{"formula": "LaZn₂Al", "sg": "Amm2", "xc": "r²SCAN", "worst-axis resistivity scaling figure of merit ρ0 × λ [×10⁻¹⁶ Ω m²]": 40.2}
{"formula": "La₃SnO₆", "sg": "R3̄", "xc": "r²SCAN", "avg. Bader vol. (La) [Å³]": 20.1, "avg. Bader vol. (Sn) [Å³]": 16.2, "avg. Bader vol. (O) [Å³]": 16.4}
{"formula": "Sb4Te2Se", "sg": "R-3m", "xc": "r2SCAN+rVV10", "R at λ = 450 nm [%]": 68, "R at λ = 550 nm [%]": 67, "R at λ = 633 nm [%]": 64, "R at λ = 650 nm [%]": 64}
{"formula": "Sr₂CuO₂Cl₂", "sg": "I4/mmm", "xc": "r²SCAN", "Pugh's ratio B/G": 1.57, "longitudinal speed of sound [km/s]": 4.97, "transverse acoustic velocity [km/s]": 2.92, "average sound velocity [km/s]": 3.23, "θD [K]": 369, "minimum phonon thermal conductivity [W/m·K]": 0.89}
{"formula": "Mn3Sn2Se2", "sg": "R-3m", "xc": "r²SCAN", "interband ε2 at 3 eV": 12, "interband ε2 at 5 eV": 8.0}
{"formula": "InBi2", "sg": "P6/mmm", "xc": "r2SCAN+rVV10", "minimum Bi–Bi interatomic distance [angstrom]": 3.26, "minimum In–In interatomic distance [angstrom]": 3.32}
{"formula": "CoIrO₄", "sg": "Cmmm", "xc": "r2SCAN+U", "avg. Bader vol. (Co) [Å³]": 8.1, "avg. Bader vol. (Ir) [Å³]": 11.1, "avg. Bader vol. (O) [Å³]": 10.8}
{"formula": "Sr₂Pt₂Bi₃", "sg": "C2/m", "xc": "r2SCAN+rVV10", "theoretical electronic band gap [eV]": 0.00}
{"formula": "Y₄Rh₂Zn", "sg": "P4/mmm", "xc": "r²SCAN", "spectral width of the indefinite-permittivity range [eV]": 0.00, "⟨ε2^inter⟩ (800–2500 nm)": 31}
{"formula": "Ir5Zn2SiB2", "sg": "P4/mbm", "xc": "r²SCAN", "interband ε2 at 0.5 eV": 32, "interband ε2 at 0.75 eV": 27, "interband ε2 at 1 eV": 24, "interband ε2 at 1.25 eV": 19, "interband ε2 at 1.5 eV": 15, "interband ε2 at 2 eV": 18}
{"formula": "LaPtGe₂", "sg": "Cmcm", "xc": "r²SCAN", "lightness in the CIE L*a*b* color space": 74, "a*": -1, "CIELAB b*": 3, "C*ab": 3}
{"formula": "Ca₃Mn₂Si₄O₁₄", "sg": "C2/c", "xc": "r2SCAN+U", "elastic tensor component C46 [GPa]": 6.8}
{"formula": "Ca3AuSi3", "sg": "C2/m", "xc": "r²SCAN", "lightness in the CIE L*a*b* color space": 71, "a*": 0.00, "CIELAB b*": -2, "C*ab": 2}
{"formula": "PrRhGe3", "sg": "I4mm", "xc": "r²SCAN", "spectral width of the indefinite-permittivity range [eV]": 0.00, "⟨ε2^inter⟩ (800–2500 nm)": 29}
{"formula": "YFe₂Al", "sg": "Pmma", "xc": "r²SCAN", "ΔHf [eV atom⁻¹]": -0.24}
{"formula": "LiMnBr4", "sg": "P-1", "xc": "r2SCAN+U+rVV10", "effective mass of electrons in the layer plane [m_e]": 1.9, "electron effective mass mn* (density of states) [m_e]": 6.7, "effective density of states for electrons at T = 300 K [per cm³]": 4.4e+20, "separation between the lowest conduction band and the next one of the same spin [eV]": 2.70, "hole effective mass mp* [m_e]": 1.8, "in-plane hole effective mass [m_e]": 1.9}
{"formula": "TeO₂", "sg": "P1̄", "experimental value": "TeO2 (P41212): transverse speed of sound = 0.617 km/s (slow shear mode); TeO2 (P43212): mean speed of sound = 1.907 km/s (single crystal, 303 K); TeO2 (tetragonal, P41212): longitudinal speed of sound = 3.472 km/s (293 K, Hill average from single-crystal constants, ultrasonic pulse), Debye temperature = 232 K (single crystal, calorimetric, low-temperature limit, from heat capacity at 0.06-0.28 K, relaxation calorimetry)", "xc": "r²SCAN", "Pugh's ratio B/G": 1.78, "longitudinal speed of sound [km/s]": 2.97, "transverse acoustic velocity [km/s]": 1.68, "average sound velocity [km/s]": 1.87, "θD [K]": 222, "minimum phonon thermal conductivity [W/m·K]": 0.56}
{"formula": "Ta₂Al₅Ge₅", "sg": "Cmcm", "xc": "r²SCAN", "Fermi-level density of states [per eV per atom]": 0.19}
{"formula": "Ag(NH₃)Br", "sg": "P2₁/m", "xc": "GW (G0W0 from r2SCAN)", "theoretical lowest direct bandgap [eV]": 4.59, "quasiparticle renormalization factor Z at the VBM": 0.79, "renormalisation factor Z at the conduction-band minimum": 0.83, "theoretical Eg (with SOC) [eV]": 4.33, "theoretical direct band gap with SOC [eV]": 4.56}
{"formula": "Y₂AgIn₃", "sg": "Pmm2", "xc": "r²SCAN", "bulk modulus B [GPa]": 69}
{"formula": "NiPdGaF₆", "sg": "C2/c", "xc": "r2SCAN+U", "electron effective mass mn* (density of states) [m_e]": 14, "effective density of states for electrons at T = 300 K [per cm³]": 1.3e+21, "separation between the lowest conduction band and the next one of the same spin [eV]": 0.00, "hole DOS effective mass [m_e]": 26, "effective density of states in the valence band at 300 K [per cm³]": 3.3e+21, "separation of the two highest valence bands in the VBM spin channel [eV]": 0.00}
{"formula": "AuSb", "sg": "P6₃/mmc", "xc": "r²SCAN", "Au 5d partial density of states at the Fermi level per eV per Au atom": 0.12, "Sb 5s partial density of states at the Fermi level per eV per Sb atom": 0.042, "Sb 5p partial density of states at the Fermi level per eV per Sb atom": 0.58}
{"formula": "Cs2Pb2TeS2", "sg": "C2/m", "xc": "r2SCAN+rVV10", "average net Bader charge per Cs atom [e]": 0.78, "average net Bader charge per Pb atom [e]": 0.84, "average net Bader charge per Te atom [e]": -1.07, "average net Bader charge per S atom [e]": -1.09}
{"formula": "In₃CrO₆", "sg": "R3̄", "xc": "r2SCAN+U", "electric field gradient Vzz at In [×10²¹ V/m²]": -5.54, "EFG asymmetry parameter η at the In site": 0.50, "magnitude of e²qQ/h at the In site [MHz]": 103, "highest NQR transition frequency for In [MHz]": 16.9}
{"formula": "Rb₄NaCu₃F₁₂", "sg": "I4/mmm", "xc": "r²SCAN", "electron effective mass mn* (density of states) [m_e]": 1.8, "effective density of states for electrons at T = 300 K [per cm³]": 5.9e+19, "separation between the lowest conduction band and the next one of the same spin [eV]": 0.52, "hole effective mass mp* [m_e]": 0.99, "hole DOS effective mass [m_e]": 4.6, "effective density of states in the valence band at 300 K [per cm³]": 2.5e+20}
{"formula": "C22H30N4O2", "sg": "P-1", "xc": "r2SCAN+rVV10", "conduction-band effective mass at 3° to the b direction [m_e]": 0.50, "effective mass of electrons at an angle of 5° to the crystallographic a axis [m_e]": 12}
{"formula": "Mg₂FeRh₅Si₂", "sg": "P4/mbm", "xc": "r²SCAN", "Rh–Si nearest-neighbor distance [angstrom]": 2.32, "Fe–Rh nearest-neighbor distance [angstrom]": 2.60, "Mg–Si nearest-neighbor distance [angstrom]": 2.68}
{"formula": "Ge2As2Se5", "sg": "P-3m1", "xc": "r2SCAN+rVV10", "elastic tensor component C11 [GPa]": 108, "elastic tensor component C12 [GPa]": 38.3, "elastic tensor component C13 [GPa]": 23.8, "elastic tensor component C33 [GPa]": 51.0, "elastic tensor component C44 [GPa]": 25.7, "elastic tensor component C14 [GPa]": -7.9}
{"formula": "RbNaInCl3", "sg": "P21/m", "xc": "r2SCAN+rVV10", "atomic volume [A^3/atom]": 32.8}
{"formula": "Cs3SmTb2Te6", "sg": "C2/m", "xc": "r2SCAN+rVV10", "me* along b [m_e]": 0.40, "electron effective mass me* along the a direction [m_e]": 0.41, "electron effective mass perpendicular to the ab plane [m_e]": 0.61}
{"formula": "CaNiF₄", "sg": "C2/c", "xc": "r2SCAN+U", "3d orbital population per Ni atom (occupied states)": 8.1, "occupied Ni 3d band centre relative to the VBM [eV]": -1.49, "2p orbital population per F atom (occupied states)": 5.8, "occupied F 2p band centre relative to the VBM [eV]": -2.72}
{"formula": "Ba₈MgAg₂", "sg": "Cm", "xc": "r²SCAN", "ħω_p [eV]": 1.35, "root-mean-square Fermi velocity [×10⁵ m/s]": 2.02, "ρ0 × λ [×10⁻¹⁶ Ω m²]": 59.0, "minimum plasma frequency [eV]": 1.14, "ħω_p (max) [eV]": 1.47, "ρ0λ along the best axis [×10⁻¹⁶ Ω m²]": 50.7}